Simulation summary

We ran r2SCAN on the (1 0 0) facet of Ga3N2P (No. 5) (film thickness 10.1 Å) and found that its ionization potential is 5.8 eV.

We ran PET-MAD-S 1.6 (machine-learned potential) on a neutral magnesium vacancy (site 6 of 7) in Mg14GaSn (No. 38) (32-atom host supercell, chemical potentials taken from the elemental phases) and found that its defect formation energy is 0.6 eV.

We ran PBEsol on the (10-10) surface of MgScGa (P-62m) (12.0 Å film) and found that its density of states within about 0.2 eV of the Fermi level is 0.725 states/eV per atom.

We ran LDA+U on Cu4O3 (No. 141) and found that its density of states within about 0.4 eV of the Fermi level is 0.053 states/eV per atom, its spin polarisation near the Fermi level is -17.07 % and its largest spin moment on one atom is 0.635 μB. Experimentally, it has an ordered moment of 0.46 μB (single crystal, for Cu, single-crystal neutron diffraction).

We ran r2SCAN on sulfur incorporated on the nitrogen sublattice in Cr3PtN (No. 221) (sublattice concentration 1/8) (remark: doubtful: the cells may be in different spin or electronic states, so their differences needn't come from the stated change) and found that its net spin moment of the cell is 52.61 μB.

We ran optB88-vdW on the (1 0 0) facet of Ba2TiSe4 (No. 139) (film thickness 12.3 Å) (remark: doubtful: it includes the strain energy of another functional's geometry) and found that its surface energy is 0.6 J/m².

When a neutral H interstitial in LaRhGa (P4/nmm) (24-atom cell) is calculated with r²SCAN+D3(BJ)-ATM, the density of states within about 0.4 eV of the Fermi level is 0.625 states/eV per atom.

We ran HSE06 on HfRh6Ge3P (No. 187) and found that its density of states within about 0.4 eV of the Fermi level is 0.324 states/eV per atom.

We ran MACE-MPA-0 (machine-learned potential) on SrCa3Zn4O8 (Pm) and found that its transverse speed of sound in a polycrystal is 3.199 km/s and its elastic Debye temperature is 449.1 K.

We ran LDA on Mg6In2N (No. 123) and found that its density of states within about 0.4 eV of the Fermi level is 0.328 states/eV per atom.

When HfZr2Ir2Cu (No. 12) is calculated with r2SCAN, the volume is 17 Å³ per atom.

We ran HSE06 on boron incorporated on the carbon sublattice (next to 4 Hf and 2 Zr) in Hf2Zr3C5 (No. 12) (sublattice concentration 1/15) and found that its density of states within about 0.4 eV of the Fermi level is 0.140 states/eV per atom.

When aluminum incorporated on the gallium sublattice in H3GaNF3 (No. 5) (sublattice concentration 1/6) is calculated with HSE06 (remark: doubtful: the cell isn't fully relaxed), the substitution energy is -3.4 eV.

When arsenic incorporated on the selenium sublattice (site 2 of 3) in V2Sn2S5Se3 (No. 6) (sublattice concentration 1/6) is calculated with rVV10 (remark: doubtful: the cells may differ in a second way, such as a distortion that only some of them made, so their differences needn't come from the stated change), the density of states within about 0.4 eV of the Fermi level is 0.485 states/eV per atom and the spin polarisation near the Fermi level is 40.37 %.

When the (110) surface of RuNi4Al5 (P4/mmm) (4.1 Å film) is calculated with r2SCAN, the surface energy is 2.0 J/m².

We ran r2SCAN on silicon incorporated on the indium sublattice (site 3 of 3) in In6GaP7 (No. 44) (sublattice concentration 1/12) and found that its lattice constant a is 4.176 Å, its lattice constant b is 28.72 Å, its lattice constant c is 5.712 Å, its mean distance from the doped site to its 4 nearest neighbours is 2.306 Å and its change in volume per atom is -1.812 %.

We ran HSE06 on bismuth incorporated on the indium sublattice in pyrochlore-type indium disilicate (sublattice concentration 1/8) (remark: doubtful: it includes the strain energy of another functional's geometry) and found that its substitution energy is 2.2 eV.

When a (101) film of V5W4Ru (about 9 Å thick ({510} on the underlying cubic axes), with Nb for the outermost V) is calculated with HSE06, the density of states within about 0.2 eV of the Fermi level is 0.569 states/eV per atom.

We ran MACE-MPA-0 (machine-learned potential) on Ag2Cu7 (No. 12) and found that its lowest optical phonon at the zone centre (negative if imaginary) is 68.03 cm⁻¹.

We ran PBEsol+D3(BJ) on InGeS3 (P-31m) and found that its energy of formation is -0.6 eV per atom.

When the (0 1 0) facet of Cs2BaCd2Te4 (No. 12) (film thickness 9.4 Å) is calculated with HSE06, the ionization potential is 4.2 eV.

We ran r2SCAN on gallium incorporated on the indium sublattice (6-fold site) in Ni2Ag2In5Bi (No. 156) (sublattice concentration 1/15) and found that its substitution energy is -0.1 eV.

When an isolated sheet of Hf2S3Te (No. 6) (1 layer thick) is calculated with rev-vdW-DF2, the cleavage energy is 0.3 J/m².

When Mg3Ir2PdIn3 (No. 189) is calculated with PET-OMat-S (machine-learned potential), the lowest optical phonon at the zone centre (negative if imaginary) is 65.33 cm⁻¹.